Calculated properties

| Formula | Symmetry | Case | Functional | Remark | Result | expt. |
|---|---|---|---|---|---|---|
| L21 Ni2CuSn | - | - | SOGGA11 | - | V/N 14.3 Å³/atom | volume 13.05 Å³/atom (diffraction) |
| Mg3NbN3 | Cmcm | - | PET-OMat-S (machine-learned potential) | - | ΔE_f -0.75 eV per atom | - |
| Mg2Sc3GaO8 | R-3m | - | SevenNet-0 (machine-learned potential) | - | ΔE_f -3.01 eV per atom | - |
| In7P2AsSb4 | R3m | - | PET-OMAD-S (machine-learned potential) | - | C44 17.93 GPa; Poisson's ratio (Voigt–Reuss–Hill average) 0.306; Vickers hardness (empirical model) 3.139 GPa; v_L (polycrystal) 3.681 km s⁻¹; S-wave velocity of the polycrystalline material 1.948 km s⁻¹; Debye temperature (elastic) 206.6 K | - |
| Ag3TlZrS4 | P-43m | - | DFT-r2SCAN | - | C44 1.15 GPa; Poisson's ratio (Voigt–Reuss–Hill average) 0.439; v_L (polycrystal) 2.911 km s⁻¹; S-wave velocity of the polycrystalline material 0.963 km s⁻¹; Debye temperature (elastic) 108.2 K | - |
| La4Cu4O4SSe3 | P4mm | uniaxial [110] strain of +1.6% | DFT-PBEsol | - | direction-averaged hole mass m_h (harmonic mean) 0.587 m_e; total energy per atom referenced to zero strain 1.828 meV per atom; uniaxial stress σ (positive in tension) 2.190 GPa | - |
| Co3Ru2 | P4/mmm | - | DFT-r2SCAN | - | V/N 11.9 Å³/atom | - |
| Mg2ZrTiO6 | R3 | under biaxial strain of +2.4% in the (11-20) plane | DFT-PBEsol | - | direction-averaged hole mass m_h (harmonic mean) 1.867 m_e; total energy per atom referenced to zero strain 10.14 meV per atom; average in-plane stress (tensile positive) 6.327 GPa | - |
| DyCo3B2 | P6/mmm | - | OFR2 | - | spin polarization around the Fermi energy -10.63 %; maximum local spin moment 4.734 μ_B | - |
| AmOCl | P4/nmm | - | PBEsol+SOC | - | maximum local spin moment 5.645 μ_B; highest atom-resolved orbital moment m_L in absolute value 1.510 μ_B | - |
| Ta3W2Mo3 | Pmmm | under biaxial strain of -1% in the (001) plane | MN15-L | - | calculated energy gap 0.00 eV | - |
| AgBi2F8 | C2/m | - | PET-MAD-S 1.6 (machine-learned potential) | without LO-TO splitting | highest-frequency Γ mode without LO–TO splitting 389 cm⁻¹ | - |